NaCl-type LaP by DFT (PBE) => cell volume per atom 28 Å³/atom [experiment: volume = 27.18 Å³/atom (diffraction)]
1:2 ordered perovskite Ba3MgNb2O9 by PET-OMat-S (machine-learned potential) => cell volume per atom 14 Å³/atom [experiment: volume = 13.64 Å³/atom (diffraction)]
Li1 O6 Rb1 Ta2 (R32) by SCAN (remark: doubtful: it includes the strain energy of another functional's geometry) => heat of formation -2.8 eV atom⁻¹
Mo1 N2 Ti1 (P-6m2), +0.8% biaxial strain in the (0001) plane by CHGNet 0.3.0 (machine-learned potential) => energy relative to the unstrained structure 1.678 meV atom⁻¹, average in-plane stress (tensile positive) 3.190 GPa
Mg2PI (P3m1) by DFT (PBEsol) => arithmetic mean of the Voigt and Reuss shear moduli 9.21 GPa, VRH-averaged elastic modulus E 24.59 GPa, stiffness matrix element C11 61.09 GPa, stiffness matrix element C12 33.77 GPa, stiffness matrix element C13 8.93 GPa
Ba2 Hf1 O6 Pb1 (I4/m) by DFT (PBEsol) => cell volume per atom 15 Å³/atom
thortveitite-type Mg2As2O7 (C2/m) by DFT (PBEsol) => calculated band gap 3.2 eV
F6 K2 Pb1 Sn1 (P4/mmm) by DFT (PBEsol) (remark: doubtful) => electron band mass 0.73 m₀
Hg6 Pb2 S1 Se1 Te6 (R3m) by PET-OMat-S (machine-learned potential) => lowest zone-center optical phonon frequency (negative if imaginary) 14.89 1/cm
Sr2CdAlBi4 (I-4m2), -1.5% biaxial strain in the (001) plane by TPSS => calculated band gap 0.0 eV
Al1 Ga1 N3 Y1 (Cm) by DFT (PBE) => polycrystalline transverse sound velocity 3.723 km s⁻¹, Debye characteristic temperature from elastic data 526.1 K
Co1 Fe1 Ni2 (Pmma), -0.8% biaxial strain in the (001) plane by DFT (PBEsol) => cell volume per atom 10 Å³/atom
Cd2PbP2 (P-4m2), on the lattice of Mg2PbP2 by PET-MAD-S 1.6 (machine-learned potential) => arithmetic mean of the Voigt and Reuss shear moduli 14.83 GPa, VRH-averaged elastic modulus E 41.73 GPa, stiffness matrix element C11 117.5 GPa, stiffness matrix element C12 58.94 GPa, stiffness matrix element C13 50.53 GPa, stiffness matrix element C33 118.5 GPa
Mo3 N4 W1 (P2/m) by DFT (LDA) => mean density of states in a window of roughly ±0.2 eV centred on EF 0.446 states/eV per atom
La1 O1 S1 (Cmce), -2.25% biaxial strain in the (001) plane, other dimensions held by vdW-DF2 => calculated lowest direct bandgap 2.235 eV
Ge5 Sn3 (P-43m) by DFT (LDA) (remark: doubtful) => mean density of states in a window of roughly ±0.2 eV centred on EF 0.054 states/eV per atom